DFT results

| compound | space group | case | theory | remark | result | measured |
|---|---|---|---|---|---|---|
| tetragonal TiNbPt₄Al₂ | #123 | - | DFT (PBEsol) | doubtful: it includes the strain energy of another functional's geometry | ΔEf -0.81 eV/atom | - |
| CdZnO2 | P3m1 | +3% biaxial strain in the (0001) plane | DFT (PBEsol) | - | calculated Eg 0.00 eV | - |
| orthorhombic lithium manganese phosphate (LiMnPO₄) | #62 | -1.2% equibiaxial strain in (001) | PET-OMat-S (machine-learned potential) | - | elastic strain energy 1.793 meV/atom; average in-plane stress (σxx + σyy)/2 (tensile > 0) -2.171 GPa | - |
| tetragonal ordered Hf₀.₅Zr₀.₅O₂ | #88 | +1.6% [001] uniaxial strain, lateral dimensions fixed | DFT (PBE) | - | CBM effective mass 0.90 m_0 | - |
| trigonal PtSiCSn | #156 | at the lattice parameters of PbSiCSn | DFT (PBE) | doubtful: a control may not isolate what it is meant to, or may not be quite as described | average DOS within approximately ±0.4 eV of the Fermi level 0.395 states/eV per atom | - |
| rhombohedral ordered ZnGa₀.₅Al₁.₅O₄ | #166 | - | r2SCAN meta-GGA | - | ΔEf -2.72 eV/atom | - |
| tetragonal Sr₂ZrRuO₆ | #87 | - | DFT (PBE) | - | average DOS within approximately ±0.2 eV of the Fermi level 0.257 states/eV per atom; spin polarization ratio near the Fermi energy -98.04 %; maximum site-projected spin moment 1.217 μB | - |
| tetragonal PbSrSn₂O₆ | #99 | - | DFT (PBE) | doubtful | mh* (harmonic average over directions) 1.587 m_0 | - |
| hexagonal ordered Ta₀.₅Nb₀.₅N | #174 | - | DFT (PBE) | doubtful: it includes the strain energy of another functional's geometry | ΔEf -1.24 eV/atom | - |
| monoclinic W₃TaGeSi₇ | #8 | - | WC | - | average DOS within approximately ±0.4 eV of the Fermi level 0.216 states/eV per atom | - |
| PbZnTe₂ | - | 2D sheet, strained +1% along both in-plane axes | DFT (PBE) | - | calculated Eg 0.97 eV | - |
| monoclinic ordered Ga₀.₂₅Al₀.₇₅P₀.₇₅As₀.₂₅ | #8 | +2% equibiaxial strain in (001) | PBEsol+D3(BJ) | - | mh* (harmonic average over directions) 0.258 m_0 | - |
| PbCO3 | Pnma | - | DFT (PBE) | - | volume per atom 15.5 Å³/atom | volume 13.50 Å³/atom (diffraction) |
| cubic Y₂FeAlO₆ | #225 | under 5 GPa pressure | DFT (PBE) | - | volume per atom 10.1 Å³/atom | - |
| rhombohedral ScBi₃O₆ | #146 | - | DFT (PBE) | - | ΔEf -1.74 eV/atom | - |
| ZrSSe | - | 2D sheet | SevenNet-0 (machine-learned potential) | - | mean in-plane stiffness (2D Young's modulus) 48.22 N/m | - |
| rhombohedral TaSSe | #160 | - | RPBE | doubtful: it includes the strain energy of another functional's geometry | ΔEf -0.84 eV/atom | - |
| In3AlB2N6 | Cm | - | LAK | - | mh* (harmonic average over directions) 0.417 m_0 | - |
| monoclinic SnPtS₂Se₂ | #6 | - | DFT-LDA | doubtful: it includes the strain energy of another functional's geometry | ΔEf -0.44 eV/atom | - |
| wurtzite GaP | P63mc | - | DFT (PBE) | - | calculated Eg 1.39 eV | GaP (wurtzite, P63mc): band gap 2.13 eV (nanostructure, 4 K) |
| monoclinic Ta₆Mo | #12 | ε_[010] = +2%, uniaxial | SevenNet-0 (machine-learned potential) | - | volume per atom 17.9 Å³/atom | - |
| TaNb3As2P2 | Cm | +1% biaxial strain in the (001) plane | r2SCAN meta-GGA | - | a-axis lattice constant 12.22 Å; unit cell dimension b 3.410 Å; length of lattice vector c 6.766 Å; crystal density 8.249 g cm⁻³; ⟨dNN⟩ 2.568 Å; shortest Ta nearest-neighbour distance 2.542 Å | - |
| In5AlP6 | Cm | -1.5% uniaxial strain along [001] | r2SCAN meta-GGA | - | mh* (harmonic average over directions) 0.225 m_0; elastic strain energy 1.126 meV/atom; uniaxial stress (tension positive) -0.944 GPa | - |
| orthorhombic RuCuAl₁₂ | #38 | - | DFT (PBE) | - | average DOS within approximately ±0.4 eV of the Fermi level 0.421 states/eV per atom | - |